Crystal & Symmetry & Case & Method & Remark & Result & experimental value \\
\hline
SnCd$_{2}$ZnO$_{4}$ & Imma & - & MACE-MPA-0 (machine-learned potential) & without LO-TO splitting & highest phonon wavenumber at q = 0 (without LO–TO splitting) 431 cm-1 & - \\
zinc-blende BeSe & F$\bar{4}$3m & biaxially strained by -2.4% in the (111) plane & GFN1-xTB (tight binding) & without LO-TO splitting & highest phonon wavenumber at q = 0 (without LO–TO splitting) 592 cm-1 & BeSe (F-43m): highest zone-centre phonon 501 cm⁻¹ (film, Raman scattering) \\
Ga2B5As2Sb5 & R3m & - & GGA-PBEsol & - & lowest zone-center optical phonon frequency (negative if imaginary) 30.82 cm-1 & - \\
V$_{4}$AuCuC$_{2}$ & P$\bar{6}$m2 & - & GGA-PBEsol & - & formation energy per atom -0.36 eV/atom & - \\
VCrB$_{2}$ & Amm2 & at 5 GPa & PET-MAD-S 1.6 (machine-learned potential) & without LO-TO splitting & highest phonon wavenumber at q = 0 (without LO–TO splitting) 808 cm-1 & - \\
KSnAlF$_{6}$ & P1 & - & AM05 & - & atomic volume 14.8 Å³ per atom & - \\
ordered Mg$_{0.2}$Zn$_{0.8}$Te & I$\bar{4}$m2 & - & HSE & - & formation energy per atom -0.70 eV/atom & - \\
Rb$_{2}$MnCl$_{4}$Br$_{2}$ & I4/mmm & - & AM05+U+SOC & - & maximum atom-resolved spin moment 3.513 μ_B; magnitude of the largest atomic orbital magnetic moment 0.003 μ_B & - \\
Na6In2As3P & Cm & - & r2SCAN+D4 & - & hole effective mass m$_{h}$* harmonically averaged over directions 0.325 m₀ & - \\
KLiCu$_{2}$Br$_{4}$ & I222 & under uniaxial strain of +1% in the [010] direction, other dimensions fixed & CHGNet 0.3.0 (machine-learned potential) & - & lowest zone-center optical phonon frequency (negative if imaginary) -35.22 cm-1 & - \\
GeSn$_{10}$C & P3m1 & - & GGA-PBEsol & - & atomic volume 30.6 Å³ per atom & - \\
TiTaNb2 & F-43m & - & PET-OMat-S (machine-learned potential) & without LO-TO splitting & highest phonon wavenumber at q = 0 (without LO–TO splitting) 202 cm-1 & - \\
Mg3Cu3In & R-3m & on the lattice of Mg3Rh3In & WC & doubtful & DOS near E$_{F}$ (about ±0.2 eV) 0.325 states/eV per atom & - \\
AuIn$_{3}$As$_{2}$Te$_{2}$ & P$\bar{4}$m2 & at 4 GPa & r2SCAN+D4+SOC & - & atomic volume 28.6 Å³ per atom & - \\
10H-SiC & P3m1 & biaxially strained by +1% in the (10$\bar{1}$0) plane & GGA-PBEsol & - & calculated minimum direct band gap 2.981 eV & unstrained SiC (cubic, F-43m): smallest direct gap 6.0 eV (300 K) \\
Li$_{2}$SnGeBr$_{6}$ & R3 & - & r²SCAN & doubtful: this method may have relaxed the cell to another structure than the given one & electron band mass 1.01 m₀ & - \\
ZrSe$_{2}$ & R$\bar{3}$m & - & TASK & - & calculated minimum direct band gap 1.829 eV & ZrSe2 (P-3m1): smallest direct gap 1.61 eV \\
CoMo & Pm$\bar{3}$m & - & HSE & not the ground state & DOS near E$_{F}$ (about ±0.2 eV) 0.559 states/eV per atom; spin polarization ratio near the Fermi energy 8.00 %; maximum atom-resolved spin moment 2.021 μ_B & - \\
Sc$_{3}$CuO$_{6}$ & P$\bar{1}$ & - & GGA-PBEsol & - & calculated minimum direct band gap 0.771 eV & - \\
CaTc$_{2}$O$_{8}$ & P$\bar{3}$m1 & - & r2SCAN+D3(BJ) & - & ρ 3.545 g/cm3; avg. NN distance r$_{NN}$ 1.763 Å; a-axis length 6.278 Å; ⟨d$_{NN}$⟩ (Tc site, 4-fold coordination) 1.710 Å & - \\
Li$_{2}$CdGeBr$_{6}$ & R3 & - & GGA-PBEsol & - & static dielectric constant ε$_{0}$ 17.6 & - \\
TaTiSi$_{2}$C$_{4}$ & P3m1 & - & r²SCAN & - & ρ 5.747 g/cm3; avg. NN distance r$_{NN}$ 1.940 Å; a-axis length 3.215 Å; unit-cell parameter c 10.75 Å; ⟨d$_{NN}$⟩ (Ta site, 4-fold coordination) 2.054 Å & - \\
ordered Mg$_{0.5}$Zn$_{0.5}$Se & P3m1 & - & HSE & - & calculated minimum direct band gap 2.766 eV & - \\
GaAl$_{3}$BAs$_{5}$ & R3m & biaxially strained by -0.75% in the (0001) plane & HSE & - & lowest zone-center optical phonon frequency (negative if imaginary) 50.21 cm-1 & - \\
Sc4InN5 & Immm & - & GGA-PBEsol & doubtful & average ε$_{∞}$ 10.30; mean κ$_{lat}$ (T = 300 K) 14.71 W m⁻¹ K⁻¹; mean phonon thermal conductivity κ$_{ph}$ at 300 K, excluding phonon-isotope scattering 14.72 W m⁻¹ K⁻¹; long-wavelength index of refraction (isotropic average) 3.209 & - \\
NbCoRuSi$_{2}$ & I$\bar{4}$m2 & - & HSE & doubtful: the cells may be in different spin or electronic states, so their differences needn't come from the stated change & formation energy per atom -0.46 eV/atom & - \\
V$_{2}$Mo$_{2}$SSe$_{7}$ & P3m1 & - & rVV10 & - & formation energy per atom -0.66 eV/atom & - \\
Ti$_{3}$C$_{2}$N & P$\bar{3}$m1 & - & SevenNet-l3i5 (machine-learned potential) & - & lowest zone-center optical phonon frequency (negative if imaginary) 177.8 cm-1 & - \\
Rb$_{2}$LiBiCl$_{6}$ & Fm$\bar{3}$m & - & GGA-PBEsol & - & formation energy per atom -1.61 eV/atom & - \\
GaAl$_{4}$PSb$_{4}$ & R3m & biaxially strained by +3% in the (0001) plane & GGA-PBEsol & doubtful: the gap is so narrow that the bands may be crossed or inverted & calculated electronic band gap 0.10 eV & - \\
PbMg$_{2}$ZnSe$_{4}$ & Pm & - & PET-MAD-S 1.6 (machine-learned potential) & - & lowest zone-center optical phonon frequency (negative if imaginary) 32.96 cm-1 & - \\
TiZn5 & P2/m & - & GGA-PBEsol & - & DOS near E$_{F}$ (about ±0.4 eV) 0.454 states/eV per atom & - \\